Simulation summary

| Formula | Space group | Case | Theory | Volume [Å³ per atom] | expt. |
|---|---|---|---|---|---|
| C3N5Nb8 | #38 | +0.75% strain applied along the [010] axis | MACE-MPA-0 (machine-learned potential) | 11.2 | - |
| InAl5P6 | Cm | - | GGA-PBE | 21.7 | - |
| CdMnSe2 | #166 | +0.75% strain applied along the [0001] axis | GGA-PBE | 21.9 | - |
| Pt2Mo-type VNi2 | Immm | +0.75% biaxial strain in the (010) plane | GGA-PBEsol | 11.0 | unstrained VNi2 (Immm): volume 11.57 Å³/atom (diffraction) |
| Ga3Al3AsP5 | P1 | at 2 GPa | GFN1-xTB (tight binding) | 21.4 | - |
| AlAs2BiIn2 | #156 | at p = 3 GPa | MACE-MPA-0 (machine-learned potential) | 28.8 | - |
| pyrite RuS2 | Pa-3 | at 6 GPa | MACE-MPA-0 (machine-learned potential) | 15.0 | RuS2 (Pa-3) at ambient pressure: volume 14.72 Å³/atom (diffraction) |
| CuPt-ordered GaAs0.5Sb0.5 | - | - | GGA-PBE | 26.9 | - |
| NiPdSi2 | #11 | (001) in-plane biaxial strain of -1% | GGA-PBEsol | 13.1 | - |
| NbO6Pb2Zr | #99 | (001) in-plane biaxial strain of +2.4% | GGA-PBEsol | 14.2 | - |
| MoReS4 | P-3m1 | at 1 GPa | PBE+D3(BJ) | 16.7 | - |
| O2Sn | #180 | - | GGA-PBE | 23.3 | O2Sn (P42/mnm): volume 11.92 Å³/atom (diffraction) |
| AsNPbZr | #156 | - | PET-OMAD-S (machine-learned potential) | 21.6 | - |
| Cd2Zn3Se4Te | Imm2 | +3% biaxial strain in the (001) plane | GGA-PBE | 27.7 | - |
| InTe | #58 | - | MACE-MPA-0 (machine-learned potential) | 33.9 | InTe (Fm-3m): volume 29.22 Å³/atom (diffraction) |
| Cl2Cu3P2Ta | #42 | at p = 3 GPa | GGA-PBE | 19.8 | - |